1. FeNi (space group Pm3̄m, no. 221): vdW-DF-cx near-Fermi-level density of states (DOS, window half-width ≈ 0.2 eV) 1.605 states/eV per atom, average electron speed at the Fermi level 2.572 10⁵ m/s, spin polarisation near the Fermi level -79.01 %, maximum site-projected spin moment 2.708 μB; vs observed: FeNi (alloy, Fm-3m): ordered moment = 2.6 μB (for Fe, neutron diffuse scattering)
2. La₂Pd₄Pt₂Si (space group C2/m, no. 12): PET-OMat-S (machine-learned potential) bulk modulus 123 GPa
3. Li₃PSe₄ (space group I4̄2m, no. 121): r2SCAN average volume per atom 22.9 Å³ per atom
4. MoVS₃Se (space group Pm, no. 6): LDA calculated bandgap energy 0.00 eV
5. TaZr₂C (space group Cmmm, no. 65), in the TaTi₂C lattice: r2SCAN near-Fermi-level density of states (DOS, window half-width ≈ 0.2 eV) 0.512 states/eV per atom, average electron speed at the Fermi level 4.651 10⁵ m/s
6. VW₃S₄Te₄ (space group Pm, no. 6): PBEsol+DMFT calculated bandgap energy 0.00 eV
7. MnFeCo₆ (space group Cmmm, no. 65): LDA magnetic moment per atom 0.00 Bohr magnetons per atom
8. TiNi4Au (space group F-43m), at 2.5 GPa: SCAN near-Fermi-level density of states (DOS, window half-width ≈ 0.2 eV) 0.606 states/eV per atom
9. ZnNiPd6 (space group P4/mmm): r2SCAN+SOC near-Fermi-level density of states (DOS, window half-width ≈ 0.2 eV) 1.117 states/eV per atom, maximum site-projected spin moment 1.002 μB, largest absolute orbital contribution to an atom's magnetic moment 0.081 μB
10. Rh3AgCu4 (space group P2/m): PBEsol near-Fermi-level density of states (DOS, window half-width ≈ 0.2 eV) 0.850 states/eV per atom
11. Ti6Al2O (space group P-3m1), at 3 GPa: PBEsol reflectance R at λ = 589 nm 55.78 %, index of refraction at 589 nm 3.149, k (589 nm) 3.357, index of refraction at 193 nm 1.496, k (193 nm) 1.915
12. In5N4P (space group R3m), -1% uniaxial strain along [11-20]: PBEsol average volume per atom 17.1 Å³ per atom
13. Sc₄CoRu₃C₈ (space group I4̄2m, no. 121), external pressure of 3 GPa: r2SCAN unit-cell edge length a 4.917 angstrom, lattice constant c 14.65 angstrom, calculated density 5.983 g/cc, average nearest-neighbor distance ⟨dNN⟩ 1.766 angstrom, shortest bond length from Ru to its first coordination sphere 2.109 angstrom, longest Ru bond length in the first coordination shell 2.205 angstrom
14. CaOF (space group C2/m, no. 12), (001) biaxial strain, ε = +3.6%: r2SCAN avg. in-plane stress (+ = tension) 4.708 GPa
15. Cs2MoOBr5 (space group I4mm): BEEF-vdW magnetic moment per atom 0.11 Bohr magnetons per atom
16. ordered PtCoGe₀.₅Si₁.₅ (space group Pm, no. 6): LAK (remark: doubtful: it includes the strain energy of another functional's geometry) enthalpy of formation -0.36 eV atom⁻¹
17. ordered In₀.₈Al₀.₂P₀.₈Sb₀.₂ (space group Imm2, no. 44), (001) biaxial strain, ε = -1.5%: LAK ΔE vs. the undeformed cell 3.970 meV per atom, avg. in-plane stress (+ = tension) -1.504 GPa
18. BaAu₂F₁₂ (space group P4̄m2, no. 115): SG4 (remark: doubtful) me* 1.94 m_e
19. Cr₃Se₄ (space group P1̄, no. 2), (001) biaxial strain, ε = +3%: HISS magnetic moment per atom 0.00 Bohr magnetons per atom
20. In₂Sn₇ (space group P3̄1m, no. 162), (0001) plane strained biaxially by +1%, remaining dimensions unchanged: r2SCAN calculated bandgap energy 0.00 eV
21. ordered HfIrCoIn₀.₅Ga₀.₅ (space group P4̄m2, no. 115), (001) biaxial strain, ε = -1%: PBEsol calculated bandgap energy 0.00 eV
22. NbWCu₂Rh₂ (space group Imm2, no. 44): HSE06 calculated bandgap energy 0.00 eV
23. Ge₂HgS₂Te (space group P3̄m1, no. 164), external pressure of 1.5 GPa: LDA (VWN) near-Fermi-level density of states (DOS, window half-width ≈ 0.2 eV) 0.203 states/eV per atom
24. C₄H₂₀B₄Cl₂N₂O₆ (space group P1̄, no. 2), +0.8% [010] uniaxial strain: GW (G0W0 from r2SCAN) calculated bandgap energy 7.18 eV
25. Co₆HfGe₄ (space group P6̄m2, no. 187): vdW-DF2 average volume per atom 13.9 Å³ per atom
26. Mo₃Pd (space group Pm3̄n, no. 223), in the Nb₃Pd lattice: HISS calculated bandgap energy 0.00 eV
27. SrMgPd₂Cd (space group I4̄m2, no. 119): PET-MAD-S 1.6 (machine-learned potential) enthalpy of formation -0.58 eV atom⁻¹
28. β-SnSe, -1% [001] uniaxial strain: LDA (remark: doubtful: the gap is so narrow that the bands may be crossed or inverted) calculated min. direct gap 0.232 eV; vs observed: unstrained SnSe (orthorhombic layered Pmcn, Pnma): smallest direct gap = 1.05 eV (300 K, polarised white-light reflection/transmission)
29. HfNi₅As (space group P4/mmm, no. 123), in the TiNi₅As lattice: r2SCAN average nearest-neighbor distance ⟨dNN⟩ 2.376 angstrom, average Hf-site bond length (12 nearest neighbors) 2.578 angstrom
30. Mg₂VO₃ (space group Immm, no. 71): HSE06 unit-cell edge length a 2.966 angstrom, b 4.253 angstrom, lattice constant c 9.045 angstrom, calculated density 4.295 g/cc, average nearest-neighbor distance ⟨dNN⟩ 2.090 angstrom, shortest bond length from O to its first coordination sphere 2.075 angstrom
31. ordered CaLaSb₀.₇₅As₀.₂₅ (space group Amm2, no. 38): MACE-MPA-0 (machine-learned potential) (remark: without LO-TO splitting) highest optical phonon frequency at Γ 170 cm-1
32. Ti₂VS₂Se₄ (space group P3m1, no. 156): LDA magnetic moment per atom 0.04 Bohr magnetons per atom